Simulation summary

Q: What does r2SCAN meta-GGA give for TaPt₂Si₃ in Pmc2₁, no. 26?
A: The computed E_gap is 0.00 eV.

Task: estimate the LC-ωPBE result for Ga₂SeS₄ in I4/m, no. 87.
Answer: computed E_gap 7.69 eV

Q: What does HISS give for ZrAuGa(0 0 1) surface in Pnma, no. 62 (11.8 Å thick film)?
A: The computed E_gap is 0.00 eV.

Task: estimate the QSGW result for Hf₃SnO₈ in P4̄3m, no. 215.
Answer: computed E_gap 6.67 eV

Task: estimate the r2SCAN meta-GGA result for SmNi2Si2 in I4/mmm.
Answer: computed E_gap 0.00 eV

Task: estimate the DFT (PBEsol) result for Au₃Sn₂Sb₂(1 1 0) surface in C2/m, no. 12 (12.1 Å thick film).
Answer: computed E_gap 0.00 eV

Q: What does HSE06 hybrid DFT give for Na₃LaCl₆(112̄0) surface in R3̄, no. 148 (3.5 Å thick film)?
A: The computed E_gap is 5.65 eV.

Task: estimate the HSEsol result for CdZn₂S₂Se in P6₃mc, no. 186.
Answer: computed E_gap 2.28 eV

Q: What does HISS give for a (100) film of HfPtPd2 (about 10 Å thick ({110} on the underlying tetragonal axes), with Ag for the outermost Pd)?
A: The computed E_gap is 0.00 eV.

Task: estimate the HISS result for TlHgCl₃(0 1 0) surface in Pnma, no. 62 (4.3 Å thick film).
Answer: computed E_gap 4.73 eV
Experimentally, bulk TlHgCl3 (Pnma) has a band gap of 2.74 eV (single crystal, 292 K, optical absorption edge).

Q: What does HSE06 hybrid DFT give for Na₅InO₄(0 0 1) surface in Pmmn, no. 59 (10.9 Å thick film)?
A: The computed E_gap is 2.43 eV.

Q: What does MS0 give for MgScPtAu in F4̄3m, no. 216?
A: The computed E_gap is 0.00 eV.

Task: estimate the HSE06 hybrid DFT result for Ge₂Bi₃SbSe₈ in Pm, no. 6.
Answer: computed E_gap 0.43 eV

Q: What does r2SCAN+rVV10 give for a 2D sheet of TeAsCl in P6₃mc, no. 186 (1-layer)?
A: The computed E_gap is 1.93 eV.

Q: What does HSE12 give for Sc₆Sn₂N(1 1 1) surface in Fm3̄m, no. 225 (10.3 Å thick film)?
A: The computed E_gap is 0.00 eV.

Q: What does optB88-vdW give for a 2D sheet of HfTaSnSe₆ in Cm, no. 8 (2-layer-thick film)?
A: The computed E_gap is 0.00 eV.